Calculated properties

When YScInN3 in I4mm (+4.5% biaxial strain in the (110) plane) is calculated with DFT-PBE, the mean electron effective mass is 0.14 electron masses.
We ran r2SCAN+rVV10 on marcasite-type RuP2 in Pnnm and found that its bulk modulus is 206 GPa.
We ran DFT (LDA) on Na3RbF4 in Imma (Imma order with 50% unlike pairs) (remark: doubtful: it includes the strain energy of another functional's geometry) and found that its energy relative to the Cmmm order is 73.42 meV/atom.
We ran SevenNet-0 (machine-learned potential) on V2CrFe in P4/mmm and found that its formation energy is -0.2 eV per atom.
When Zn<sub>4</sub>LaLiGe<sub>4</sub> in P4mm (uniaxial strain ε = -3% along [110]) is calculated with TPSS, the density of states within about 0.2 eV of the Fermi level is 0.180 states/eV per atom.
When wurtzite GaP (uniaxial strain ε = +2.4% along [11-20]) is calculated with DFT (LDA), the volume is 20 Å³ per atom. In the lab, unstrained GaP (F-43m) shows a volume of 20.24 Å³/atom (diffraction).
We ran PBE+D3(BJ) on Sn<sub>2</sub>SSe<sub>3</sub> in P-3m1 (under biaxial strain of +1.5% in the (0001) plane) and found that its strain normal to the (0001) plane is -1.727 %.
We ran vdW-DF on In5AlP6 in P-4m2 (at 6 GPa) (remark: doubtful: the result may owe much to the strain of another method's geometry) and found that its hole mass (harmonic mean over directions) is 0.235 m_e.
When Pb<sub>4</sub>InTe<sub>5</sub> in I4/mmm (uniaxial strain ε = -1% along [100]) is calculated with DFT-r2SCAN, the energy relative to the unstrained cell is 0.490 meV/atom and the uniaxial stress, positive in tension is -0.477 GPa.
When InTe in P63/mmc is calculated with DFT (LDA), the lowest optical phonon at the zone centre (negative if imaginary) is 19.26 cm⁻¹.
We ran DFT-r2SCAN on Ti<sub>2</sub>Si<sub>3</sub>C<sub>3</sub>Sn<sub>2</sub> in R3m and found that its density of states within about 0.2 eV of the Fermi level is 0.427 states/eV per atom, its spin polarisation near the Fermi level is 25.29 % and its largest spin moment on one atom is 0.474 μB.
We ran PET-OMat-S (machine-learned potential) on PdZrTe<sub>2</sub>S<sub>2</sub> in P2/m and found that its volume is 24 Å³ per atom.
When InAlO<sub>3</sub> in R3c (under biaxial strain of +0.8% in the (0001) plane) is calculated with PET-OMAD-S (machine-learned potential), the energy relative to the unstrained cell is 1.745 meV/atom and the mean in-plane stress, positive in tension is 3.385 GPa.
When wurtzite AlN in P63mc is calculated with DFT-PBEsol, the mean electronic relative permittivity is 4.603, the long-wavelength refractive index (mean over directions) is 2.145 and the birefringence (extraordinary less ordinary index) is 0.053. As measured, it has an electronic permittivity of 4.6 and a refractive index of 2.15 (wurtzite, 300 K, infrared).
We ran vdW-DF-C09 on Ba2RuTaO6 in Fm-3m and found that its formation energy is -2.9 eV per atom.
We ran SevenNet-0 (machine-learned potential) on GaScYN<sub>3</sub> in Imm2 and found that its volume is 12 Å³ per atom.
We ran DFT-PBE on Na2SrSnO4 in P-6m2 (+1.6% uniaxial strain along [0001]) and found that its mean transverse strain is -0.268 %.
We ran DFT-PBEsol on Ni<sub>3</sub>Co<sub>3</sub>FePd in P4mm (remark: doubtful) and found that its density of states within about 0.2 eV of the Fermi level is 1.024 states/eV per atom.
When Mn<sub>2</sub>LiNaS<sub>4</sub> in Pm (under biaxial strain of -1.5% in the (001) plane) is calculated with DFT-PBE, the computed band gap is 0.0 eV.
We ran DFT-PBEsol on B11 CuTi (under biaxial strain of +1.5% in the (110) plane) and found that its density of states within about 0.2 eV of the Fermi level is 0.606 states/eV per atom, its mean Fermi velocity is 3.827 10⁵ m/s, its energy relative to the unstrained cell is 4.815 meV/atom and its mean in-plane stress, positive in tension is 3.857 GPa.
We ran DFT-PBEsol on Ta2NbAl9 in Fmmm and found that its volume is 16 Å³ per atom.
We ran DFT-PBEsol on NbSiAs in P4/nmm and found that its density of states within about 0.2 eV of the Fermi level is 0.198 states/eV per atom, its shear modulus (Hill average) is 101.2 GPa, its Young's modulus (Hill average) is 252.5 GPa, its elastic constant C11 is 302.4 GPa, its elastic constant C12 is 106.4 GPa and its elastic constant C13 is 86.06 GPa.
We ran DFT-PBEsol on SnAlTe<sub>2</sub> in P4/mmm and found that its volume is 28 Å³ per atom.
We ran PW91 on CuCoPtMo<sub>9</sub> in P4mm and found that its density of states within about 0.4 eV of the Fermi level is 0.849 states/eV per atom, its spin polarisation near the Fermi level is -3.24 % and its largest spin moment on one atom is 0.470 μB.
When SbInSe<sub>2</sub>Te in R3m is calculated with PBE+D3(BJ), the formation energy is -0.3 eV per atom.
When TiHf<sub>2</sub>P<sub>2</sub>O in I4/mmm is calculated with DFT-PBEsol, the density is 8.666 g/cm³, the mean distance to the nearest neighbour is 2.277 Å, the lattice constant a is 3.566 Å, the lattice constant c is 14.55 Å and the mean distance from the P site to its 6 nearest neighbours is 2.565 Å.
When cubic NbN is calculated with DFT-PBE, the density is 8.202 g/cm³, the mean distance to the nearest neighbour is 2.212 Å, the lattice constant a is 4.424 Å and the shortest distance from Nb to another atom is 2.212 Å. When it is measured, the density is 8.2 g/cm³ (δ, cubic, B1 (rock-salt), directly measured density) and a = 4.393 Å (δ, cubic).
When ZrSi<sub>2</sub>N<sub>4</sub> in Cc is calculated with DFT-PBEsol, the volume is 11 Å³ per atom.
We ran DFT-PBEsol on Al<sub>2</sub>In<sub>3</sub>Sc<sub>2</sub>N<sub>7</sub> in R3m (uniaxial strain ε = +1.5% along [0001]) and found that its volume is 11 Å³ per atom.
We ran DFT-r2SCAN on GeSiO<sub>4</sub> in P321 and found that its volume is 17 Å³ per atom.
We ran r2SCAN+D3(BJ) on ReMo<sub>2</sub>WS<sub>8</sub> in Pmm2 (ε = +3% along [100], all other strain components zero) and found that its mean distance to the nearest neighbour is 2.391 Å, its shortest distance from Re to its first shell of neighbours is 2.361 Å and its longest distance from Re to its first shell of neighbours is 2.399 Å.
We ran DFT-PBEsol on Ni<sub>3</sub>FeB<sub>2</sub> in Fmm2 (uniaxial strain ε = +3% along [010]) (remark: not the ground state) and found that its longest distance from B to its first shell of neighbours is 2.166 Å and its mean transverse strain is -0.811 %.